{"formula": "HfZr5N6", "sg": "C2/m", "case": "uniaxial strain ε = +1.5% along [001]", "xc": "PBE", "maximum distance from N to its first-shell neighbors [angstrom]": 2.331, "⟨ε_⊥⟩ [%]": -0.369}
{"formula": "B2NP", "sg": "P3m1", "xc": "PBEsol", "remark": "without LO-TO splitting", "top zone-centre optical mode [cm-1]": 962}
{"formula": "In2Ga2AlSb5", "sg": "R3m", "case": "ε_biax = +1.5% in the (0001) plane", "xc": "MACE-MPA-0+D3(BJ) (machine-learned potential)", "remark": "without LO-TO splitting", "top zone-centre optical mode [cm-1]": 288}
{"formula": "wurtzite GaP", "sg": "P63mc", "case": "+1.5% biaxial strain in the (0001) plane", "xc": "GW (G₀W₀@PBEsol)", "theoretical energy band gap [eV]": 1.71, "experiment": "GaP (P63mc): band gap = 2.19 eV (nanostructure, film, 10 K, photoluminescence excitation)"}
{"formula": "Pd2SeTe", "sg": "P-6m2", "xc": "PBE", "remark": "without LO-TO splitting", "top zone-centre optical mode [cm-1]": 174}
{"formula": "Y4S3Te3", "sg": "R3m", "xc": "PBE+D3(BJ)", "remark": "doubtful: the gap is so narrow that the bands may be inverted", "effective mass of electrons [m0]": 0.40}
{"formula": "Li2O", "sg": "Fm-3m", "xc": "MACE-MPA-0+D3(BJ) (machine-learned potential)", "atomic volume [A^3/atom]": 8.0, "experiment": "volume = 8.18 Å³/atom (diffraction)"}
{"formula": "ZrSn3C4", "sg": "P-43m", "case": "+1.5% uniaxial strain along [001]", "xc": "HSE06@PBE", "theoretical energy band gap [eV]": 2.62}
{"formula": "KMn4F13", "sg": "I-4", "xc": "PBE+U", "lattice parameter a [angstrom]": 9.799, "lattice parameter c [angstrom]": 4.857}
{"formula": "HfSnS2Se2", "sg": "Cm", "case": "+2.4% biaxial strain in the (001) plane", "xc": "r2SCAN", "remark": "doubtful: so small a gap may close between the k-points", "theoretical energy band gap [eV]": 0.06}
{"formula": "β-TaNO", "sg": "P21/c", "case": "-3.6% uniaxial strain along [001], other dimensions held", "xc": "r2SCAN", "effective mass of electrons [m0]": 0.89}
{"formula": "MnZnS2", "sg": "Cm", "case": "under biaxial strain of +1% in the (001) plane, other dimensions fixed", "xc": "PBE", "highest zone-center phonon frequency of the computed cell [cm-1]": 306.7, "largest atomic spin magnetic moment [μB]": 3.934, "strain-induced change in total energy [meV per atom]": 1.784, "⟨σ_∥⟩ (tension positive) [GPa]": 1.360}
{"formula": "CdS", "sg": "P63mc", "case": "with the lattice vectors of CdSe", "xc": "rVV10", "effective mass of electrons [m0]": 0.07, "experiment": "unstrained CdS (P63mc): electron mass = 0.2 m_e (300 K)"}
{"formula": "SiO2", "sg": "Cc", "case": "-4.5% uniaxial strain along [100]", "xc": "PBE+D3", "atomic volume [A^3/atom]": 13.5, "experiment": "unstrained SiO2 (Cc): volume = 14.74 Å³/atom (diffraction)"}
{"formula": "CrMoCSi", "sg": "R3m", "xc": "LAK", "remark": "doubtful: it includes the strain energy of another functional's geometry", "ΔH_f [eV per atom]": 0.15}
{"formula": "HfCrCN", "sg": "R3m", "case": "with the lattice vectors of HfWCN", "xc": "rev-vdW-DF2", "net spin moment [μB/atom]": 0.63}